Calculated properties

When a neutral Se vacancy defect in Pb₇S₅Se₂ (space group P-1) (supercell of 28 atoms) is calculated with HISS+SOC, the calculated largest gap near EF is 0.291 eV and the calculated energy gap between occupied and unoccupied states is 0.291 eV. When a neutral O vacancy defect in rubidium lutetium oxide RbLuO₂ (space group P6₃/mmc) (supercell of 32 atoms) is calculated with DD-RSH-CAM, the calculated largest gap near EF is 3.915 eV and the calculated energy gap between occupied and unoccupied states is 2.589 eV. We ran HSE06+D3(BJ) on a Se substitutional on S in GeS₂ (space group P4₂/nmc) (substitution level 1/16) and found that its calculated largest gap near EF is 1.989 eV and its calculated energy gap between occupied and unoccupied states is 1.989 eV. In the lab, undoped GeS2 (amorphous) shows an optical gap of 3.2 eV (298 K, approximate). We ran HSE06 on a neutral Cu interstitial defect in SnGe₂Si₅ (space group P-42m) (supercell of 32 atoms) and found that its calculated largest gap near EF is 0.347 eV and its calculated energy gap between occupied and unoccupied states is 0.000 eV. When Te substituting for Zr in ZrS3 (space group P21/m) (1 in 8) is calculated with HSE06+D3(BJ), the calculated largest gap near EF is 1.891 eV and the calculated energy gap between occupied and unoccupied states is 1.891 eV. In experiments on undoped ZrS3 (ZrSe3 type, P21/m), the optical gap is 2.2 eV (optical absorption). When ScGeTaO₆ (space group P4₂nm) is calculated with HISS, the calculated largest gap near EF is 4.874 eV and the calculated energy gap between occupied and unoccupied states is 4.874 eV. When neutral antisite Sc on the In sublattice in yttrium scandium indium nitride YSc₃In₂N₆ (space group P2/m) (supercell of 24 atoms) is calculated with DD-r²SCANH, the calculated largest gap near EF is 1.765 eV and the calculated energy gap between occupied and unoccupied states is 1.765 eV. We ran HSE06+D3(BJ) on a neutral O vacancy defect (site 3 of 4) in CuI₂O₆ (space group P2₁/m) (supercell of 36 atoms) (remark: doubtful) and found that its calculated largest gap near EF is 1.836 eV. We ran PBEsol on a N substitutional on O (site 1 of 8) in magnesium zinc oxide Mg₃ZnO₄ (space group R3m) (4.17% N-doped) and found that its calculated largest gap near EF is 2.149 eV and its calculated energy gap between occupied and unoccupied states is 0.000 eV. When InAl₄As₂Sb₃ (space group Cm) is calculated with PBEsol, the calculated largest gap near EF is 0.812 eV and the calculated energy gap between occupied and unoccupied states is 0.812 eV. When In substituting for Si (site 1 of 2) in GeSi2N4 (space group P21/m) (1 in 8) is calculated with DD-PBE0, the calculated largest gap near EF is 3.743 eV, the total magnetic moment per cell is 1 μ_B and the largest on-site spin moment is 0.254 μ_B. We ran HISS on a Li substitutional on Cu (site 1 of 2) in kesterite Cu₂ZnSnSe₄ (space group I-4) (substitution level 1/8) (remark: doubtful) and found that its calculated largest gap near EF is 1.558 eV. As measured, undoped Cu2ZnSnSe4 (tetragonal (kesterite or stannite), I-4) has a band gap of 0.95 eV (300 K, spectroscopic ellipsometry). We ran PBEsol on a neutral Al vacancy defect (site 1 of 3) in Al₆PAs₅ (space group C2) (supercell of 48 atoms) (remark: doubtful: the moment doesn't fit the electron count, so bands are partly filled on this k-mesh) and found that its calculated largest gap near EF is 0.970 eV and its calculated energy gap between occupied and unoccupied states is 0.000 eV. When Ga₂Al₄P₃As₃ (space group Pmm2) is calculated with HSE06, the calculated largest gap near EF is 2.015 eV and the calculated energy gap between occupied and unoccupied states is 2.015 eV. We ran r2SCAN on Y₃CuSiSe₇ (space group P6₃) and found that its calculated largest gap near EF is 1.883 eV and its calculated energy gap between occupied and unoccupied states is 1.883 eV. When an Al substitutional on Zn in magnesium zinc selenide MgZnSe₂ (space group Pmn2₁) (6.25% Al-doped) is calculated with PBEsol+D3, the calculated largest gap near EF is 1.917 eV and the calculated energy gap between occupied and unoccupied states is 0.000 eV. We ran HSE06 on the neutral O self-interstitial in potassium yttrium oxide KYO₂ (space group P6₃/mmc) (supercell of 32 atoms) and found that its calculated largest gap near EF is 5.467 eV and its calculated energy gap between occupied and unoccupied states is 5.467 eV. We ran HSE06 on a Ge substitutional on Cu in delafossite CuAlO₂ (space group R-3m) (substitution level 1/7) and found that its calculated largest gap near EF is 1.675 eV and its calculated energy gap between occupied and unoccupied states is 0.000 eV. When the rubidium palladium hydride Rb₂PdH₆ (space group Fm-3m) is calculated with r²SCAN+D3(BJ), the calculated largest gap near EF is 3.801 eV and the calculated energy gap between occupied and unoccupied states is 3.801 eV. When a neutral Sn vacancy (site 1 of 2) in Mg3Sn2ZnO6 (space group Pm) (24-atom cell) is calculated with rev-vdW-DF2, the calculated largest gap near EF is 1.201 eV and the calculated energy gap between occupied and unoccupied states is 0.685 eV. When a neutral Mg vacancy defect (site 2 of 2) in magnesium cadmium zinc oxide Mg₂CdZnO₄ (space group P4/mmm) (supercell of 32 atoms) is calculated with PBEsol, the calculated largest gap near EF is 1.226 eV and the calculated energy gap between occupied and unoccupied states is 0.000 eV. When a Sb substitutional on Zn (site 2 of 2) in zinc tantalum oxide Zn₃Ta₂O₈ (space group C2/c) (substitution level 1/6) is calculated with r²SCAN+D3(BJ)-ATM, the calculated largest gap near EF is 2.012 eV and the calculated energy gap between occupied and unoccupied states is 0.893 eV. Experimentally, undoped Zn3Ta2O8 (C2/c) has a band gap of 4.5 eV (powder, UV-Vis diffuse reflectance). When an In substitutional on Ga (next to 3 As and 1 P) in Ga₈PAs₇ (space group I-42m) (substitution level 1/16) is calculated with DD-r²SCANH+SOC, the calculated largest gap near EF is 1.337 eV and the calculated energy gap between occupied and unoccupied states is 1.337 eV. We ran r²SCAN+rVV10 on CdZn₅S₄Te₂ (space group P3m1) and found that its calculated largest gap near EF is 0.625 eV and its calculated energy gap between occupied and unoccupied states is 0.625 eV. When scheelite ZrGeO₄ is calculated with vdW-DF3-opt1, the calculated largest gap near EF is 3.872 eV and the calculated energy gap between occupied and unoccupied states is 3.872 eV. When neutral antisite In on the Al sublattice (site 2 of 2) in indium aluminum nitride InAlN₂ (space group Pmn2₁) (supercell of 32 atoms) is calculated with HSE06, the calculated largest gap near EF is 2.232 eV and the calculated energy gap between occupied and unoccupied states is 2.232 eV. In the lab, Al0.5In0.5N (alloy, wurtzite, P63mc) shows an optical gap of 2.56 eV (film, sputtered on sapphire, degenerate n-type 10^20-10^21 cm-3, Burstein-Moss shifted). When a Hf substitutional on Al (site 2 of 2) in strontium aluminum oxide SrAl₄O₇ (space group C2/c) (substitution level 1/8) is calculated with revM06, the calculated largest gap near EF is 4.155 eV, the calculated energy gap between occupied and unoccupied states is 2.220 eV, the total magnetic moment per cell is 0.999 μ_B and the largest on-site spin moment is 0.296 μ_B. Experiment gives SrAl4O7 (C2/c) an optical gap of 5.11 eV (powder, doped with 15% Dy3+, combustion synthesis, UV absorption). We ran GW (G₀W₀@r²SCAN) on a neutral Te vacancy defect (site 3 of 4) in MgCd₅S₂Te₄ (space group Cm) (supercell of 24 atoms) and found that its calculated largest gap near EF is 1.534 eV and its calculated energy gap between occupied and unoccupied states is 1.534 eV. We ran TASK on a Sc substitutional on Zr in a sheet of zirconium tin selenide ZrSnSe₄ (substitution level 1/4) and found that its calculated largest gap near EF is 1.161 eV and its calculated energy gap between occupied and unoccupied states is 0.000 eV. When a Be substitutional on Mg in MgZnSi₂P₄ (space group I-4) (substitution level 1/5) is calculated with HSE06, the calculated largest gap near EF is 2.022 eV and the calculated energy gap between occupied and unoccupied states is 2.022 eV. We ran DD-RSH-CAM on a Mo substitutional on P (site 2 of 2) in CaP₂N₄ (space group Cc) (substitution level 1/8) and found that its calculated largest gap near EF is 2.948 eV, its calculated energy gap between occupied and unoccupied states is 2.948 eV and its total magnetic moment per cell is 1 μ_B. When an As substitutional on Se in Ba₂RuO₂Se₂ (space group C2/m) (12.5% As-doped) is calculated with PBEsol (remark: doubtful: the cells may differ in a second way, such as a distortion that only some of them made, so their differences needn't come from the stated change), the calculated largest gap near EF is 0.292 eV and the calculated energy gap between occupied and unoccupied states is 0.292 eV.